DFT results

rev-vdW-DF2 gives CdI2-type HfSe₂ (at 6 GPa) a volume per atom of 22.1 A^3/atom.

DFT (PBEsol) predicts that cubic Er₃InO [Pm3̄m, no. 221] has an E_f of -1.59 eV atom⁻¹.

HSE03 gives hexagonal HfZr₂ [P6/mmm, no. 191] (-0.5% biaxial strain in the (0001) plane) a frequency of the lowest Γ-point optical mode (negative values denote imaginary frequencies) of 109.7 cm⁻¹.

MACE-MPA-0 (machine-learned potential) predicts that YTi2 [R-3m] has an E_f of 0.26 eV atom⁻¹.

DFT (PBEsol) predicts that NaLiS [P4/nmm] has a density of 1.991 g cm⁻³, a ⟨dNN⟩ of 2.563 Å, a cell parameter a of 3.993 Å, a c lattice constant of 6.486 Å and a Na-site bond length averaged over the 14 nearest neighbours of 3.150 Å. As measured, NaLiS (P4/nmm) has a = 4.026, c = 6.495 Å (anti-PbFCl).

N12 gives In2TaAsO8 [Cmmm] (remark: doubtful) an ε∞ (isotropic average) of 4.955 and a n_avg (long-wavelength limit, mean over directions) of 2.226.

DFT (PBEsol) gives tetragonal CuAlCl₄ [I4̄, no. 82] a volume per atom of 24.6 A^3/atom. In the lab, CuAlCl4 (Pna21) shows a volume of 25.06 Å³/atom (293 K, diffraction).

DFT (PBEsol) predicts that trigonal VNb₃CN₃ [P3m1, no. 156] has a density of 7.759 g cm⁻³, a ⟨dNN⟩ of 2.168 Å, a cell parameter a of 2.913 Å, a c lattice constant of 11.17 Å and a Nb-site bond length averaged over the 6 nearest neighbours of 2.208 Å.